DFT results

* tistarite (O3Ti2), (0001) face, 7.0 Å thick film: LDA vacuum work function 2.75 eV [observed: O3Ti2 (R-3c): work function = 3.9 eV (single crystal, (10-12) face, UHV cleaved)]
* CoFe2 [No. 69]: AM05 magnetization M 2.23 μB/atom
* NbW3 [Cmmm]: r2SCAN density of states N(E) averaged over approximately EF ± 0.2 eV 0.368 states/eV per atom, average Fermi velocity 7.574 10⁵ m/s
* InGaAlP3 [C2221], (110) surface, 5.3 Å film: r2SCAN ionisation energy 4.68 eV
* ordered W0.5Mo0.5S2 [No. 8], free-standing 2D crystal, 2 ML: PBE+D3(BJ) calculated bandgap energy 1.25 eV [observed: W0.5Mo0.5S2 (alloy, P63/mmc): band gap = 2.2 eV (1 layer, 300 K, scanning tunnelling spectroscopy)]
* SbTeTh [No. 129], (100) face, 6.6 Å thick film: r2SCAN+SOC density of states N(E) averaged over approximately EF ± 0.2 eV 0.442 states/eV per atom
* ordered Ge0.75Si0.25 [No. 187], In-for-Ge substitution (InGe) (site 2 of 3), 4.17% In doping: r2SCAN cell parameter a 3.960 angstrom, cell length c 13.16 angstrom, average nearest-neighbor distance at the 4-coordinate dopant site 2.555 angstrom, relative change in mean atomic volume 1.397 %
* K2Te [No. 71], Sb-for-Te substitution (SbTe), +1% biaxial strain in the (110) plane, 1/8 doping: vdW-DF-cx total spin magnetic moment of the cell 1.001 μB, largest local magnetic moment (spin contribution) 0.273 μB
* PbSeSn4Te4 [No. 107], (110) face, 12.8 Å thick film: r2SCAN calculated lowest direct bandgap 0.671 eV
* Hf3ZrSe8 [C2/m], sheet, 1 layer: LDA (remark: doubtful: it includes the strain energy of another functional's geometry) formation energy -1.27 eV per atom
* MnGaGe [P4/nmm], (100) surface, 9.9 Å film: PBE γ_surf 1.05 J/m^2
* AsI2KSr2 [No. 187], (11-20) face, 6.7 Å thick film: PBEsol electron affinity (EA) 2.43 eV
* stishovite (O2Si), (101) face, 9.0 Å thick film: rVV10 (remark: doubtful: it includes the strain energy of another functional's geometry) γ_surf 2.14 J/m^2 [observed: O2Si (amorphous): mean surface energy = 0.259 J/m² (296 K, heat of solution)]
* Al2NP [No. 156], (11-20) face, 3.5 Å thick film: PBEsol ionisation energy 5.76 eV
* ordered Ba0.5Sr0.5TiO3 [No. 107], Fe-for-Ti substitution (FeTi), on 1 of 6 sublattice sites: PBEsol (remark: doubtful: the moment doesn't fit the electron count, so bands are partly filled on this k-mesh) total spin magnetic moment of the cell 2.127 μB, largest local magnetic moment (spin contribution) 1.763 μB
* C2Nb2TaTi [No. 156]: PBEsol cell parameter a 3.082 angstrom, cell length c 9.817 angstrom